Q: What does GW (G0W0 from PBEsol) give for NaOH (R3m, #160) (+2.25% shear strain between [0001] and [11-20])?
A: The calculated direct band gap is 6.362 eV.

Task: estimate the HSE06 result for GaInSc2O6 (P-3m1, #164) (+3% uniaxial strain along [11-20]).
Answer: calculated direct band gap 3.507 eV

Task: estimate the PBEsol result for MnLiO2 (Fddd, #70) (-0.75% biaxial strain in the (001) plane).
Answer: net spin moment 0.00 Bohr magnetons per atom

Task: estimate the GLLB-SC result for ordered Ge1.5Si1.5N4 (P-6, #174) (+1.5% biaxial strain in the (0001) plane).
Answer: average electron effective mass 0.34 m0

Q: What does PBEsol give for ordered Mg0.5Zn0.5O (P3m1, #156) (P3m1 order with 12% unlike pairs)?
A: The formation energy is -2.10 eV atom⁻¹.

Q: What does PBEsol give for NiCo5Fe2 (P4/mmm, #123)?
A: The atomic volume is 10.6 Å^3/atom.

Task: estimate the PBE+U result for LiMn2N2F2 (Cm) (+1% biaxial strain in the (001) plane, other dimensions held) (remark: not the ground state).
Answer: net spin moment 1.00 Bohr magnetons per atom

Task: estimate the PBEsol result for SnCoCu2Se4 (I-42m, #121) (-1.2% biaxial strain in the (110) plane).
Answer: ε_zz (z normal to the (110) plane) 1.257 %

Task: estimate the LDA result for CaF2-type NiSi2.
Answer: electronic DOS in a window of about ±0.2 eV centered on the Fermi energy 0.288 states/eV per atom and mean Fermi velocity ⟨v_F⟩ 6.747 10⁵ m/s

Q: What does PBE give for C (Fd-3m) (at 2 GPa)?
A: The mean electronic dielectric constant ε_∞ is 5.850, the static refractive index n(0) averaged over directions is 2.419 and the birefringence (n_e − n_o) is 0.000.
Experimentally, C (diamond, Fd-3m) at ambient pressure has an electronic permittivity of 5.7 and a refractive index of 2.42 (visible light). Experimentally, C (graphite, P63/mmc) at ambient pressure has a size of the birefringence of 0.5 (single crystal).

Q: What does PW91 give for Na2MgMn3O8 (R-3m)?
A: The maximum atom-resolved spin moment is 2.793 μ_B.

Task: estimate the PBEsol result for TlRbTe2 (P63/mmc, #194).
Answer: atomic volume 36.3 Å^3/atom

Task: estimate the PBEsol result for InP.
Answer: atomic volume 25.4 Å^3/atom
In experiments on InP (F-43m), the volume is 25.41 Å³/atom (diffraction).

Task: estimate the WC result for ordered GaP0.5As0.5 (Cm, #8).
Answer: calculated electronic band gap 0.91 eV
When GaP0.5As0.5 (alloy, F-43m) is measured, the band gap is 2.05 eV.

Task: estimate the PET-OMat-S (machine-learned potential) result for CoAuGe2 (Pmn21) (-4.5% uniaxial strain along [100]).
Answer: atomic volume 15.9 Å^3/atom

Task: estimate the LDA result for orthorhombic Mo2C (at 5 GPa).
Answer: unit-cell parameter a 4.668 angstrom, b-axis lattice constant 5.937 angstrom, unit-cell parameter c 5.123 angstrom, density 9.540 g/cc, avg. NN distance r_NN 2.067 angstrom and distance from carbon to the closest atom in its first coordination shell 2.067 angstrom
Measurements on Mo2C (Pbcn) find a = 4.731 Å (powder XRD, on the paper's own axes). Measurements on Mo2C (orthorhombic, Pbcn) at ambient pressure find a density of 9.18 g/cm³ (298 K).

Task: estimate the PBEsol result for HgCs2S (Fm-3m, #225) (remark: without LO-TO splitting).
Answer: ω_max(Γ) 97 cm-1

Q: What does PBEsol give for HfTaC2 (R-3m) (+2.4% uniaxial strain along [1-100], other dimensions held)?
A: The calculated electronic band gap is 0.00 eV.

Q: What does r2SCAN give for Al3Ga3In2N8 (Pm, #6) (Pm order with 53% unlike pairs)?
A: The E_rel (reference: Pm ordering, 60% unlike pairs) is -0.364 meV per atom.

Q: What does PBE give for In5AlN6 (Cm, #8)?
A: The lowest zone-centre optic mode frequency (negative when imaginary) is 86.57 cm-1.

Q: What does PBE give for Ba3HfTi2O9 (Pmm2) (-1.6% uniaxial strain along [010])?
A: The atomic volume is 13.7 Å^3/atom.

Q: What does MACE-MPA-0 (machine-learned potential) give for tetragonal LaOCl (P4/nmm)?
A: The atomic volume is 19.6 Å^3/atom.
When it is measured, the volume is 19.46 Å³/atom (diffraction).

Task: estimate the PBEsol result for PbSiC2 (P3m1, #156) (remark: doubtful).
Answer: mean electronic dielectric constant ε_∞ 10.64 and static refractive index n(0) averaged over directions 3.261

Task: estimate the PBE+U result for GeTiO3 (P4mm, #99).
Answer: mean electronic dielectric constant ε_∞ 5.921, static refractive index n(0) averaged over directions 2.433 and birefringence (n_e − n_o) 0.025